PBEsol+DMFT gives NbNiSi (P4/nmm, No. 129) a maximum long-time d-shell magnetic moment in the paramagnetic phase of 0.105 Bohr magnetons, a maximum equal-time d-shell moment of 1.721 Bohr magnetons and a quasiparticle mass enhancement factor m*/mb of 1.235.
r2SCAN+D3(BJ) predicts that Bi4SOSe2Cl4 (Cm, No. 8) has a formation energy per atom of -0.87 eV per atom.
DFT (PBEsol) gives rhombohedral KNbO3 (R3m) (+1% biaxial strain in the (11-20) plane) a cell volume per atom of 13.0 Å3/atom. When unstrained KNbO3 (P4mm) is measured, the volume is 12.98 Å³/atom (diffraction).
hybrid DFT (HSE06) gives L21 Ni2MgSb a formation energy per atom of -0.35 eV per atom.
DFT (PBEsol) predicts that Zr4PdZn (P4/mmm, No. 123) has a formation energy per atom of -0.36 eV per atom.
hybrid DFT (HSE06) gives Ti2MoNi (P4/mmm, No. 123) (remark: doubtful) a mean Fermi velocity ⟨vF⟩ of 4.139 10⁵ m/s.
HSE12 gives RbCrS2 (R3m, No. 160) a calculated band gap of 2.82 eV.
HISS gives Hf3O (R-3c, No. 167) an electronic density of states near the Fermi level (within about 0.2 eV) of 0.188 states/eV per atom.